PBEsol gives hexagonal La3CuSnSe7 in P63, no. 173 (+2% biaxial strain parallel to (0001)) a volume of 26 Å³/atom. PET-OMat-S+D3(BJ) (machine-learned potential) predicts that triclinic PbCd2ZnSe4 in P1, no. 1 (ordered Cm structure with 54% unlike-atom pairs) has a volume of 27 Å³/atom. HSE06 predicts that rhombohedral Cu3TaS3Te in R3m, no. 160 (uniaxially strained by +2% along [1-100]) has a volume of 23 Å³/atom. r2SCAN+D3(BJ) predicts that orthorhombic IrSeBr in Pmmn, no. 59 has a volume of 23 Å³/atom. HSE06+D3(BJ) gives ZrTeSe in P-3m1 a volume of 26 Å³/atom. r²SCAN predicts that MgLuNi2P2 in P-3m1 has a volume of 15 Å³/atom. SCAN+rVV10 predicts that orthorhombic AgHgS in Ima2, no. 46 has a volume of 25 Å³/atom. PET-OMat-S (machine-learned potential) predicts that monoclinic Fe3Ni7 in C2/m, no. 12 (+3% biaxial strain parallel to (001)) has a volume of 11 Å³/atom. PET-OMat-S (machine-learned potential) predicts that PbGeAs2 in I-42d (remark: doubtful: it relaxed to a cell whose proportions differ from the given one's by over 8%) has a volume of 28 Å³/atom. PBEsol gives Ru2CoPt4Cu in P4/mmm (-0.5% biaxial strain in the (001) plane) a volume of 14 Å³/atom. HSE06+D3(BJ) gives C16H8N2 in P-1 (at 3 GPa) a volume of 9 Å³/atom. Experiment gives C16H8N2 (P-1) at ambient pressure a volume of 10.40 Å³/atom (293 K, diffraction). r²SCAN gives Cu2MgGeS2Te2 in C2 a volume of 23 Å³/atom.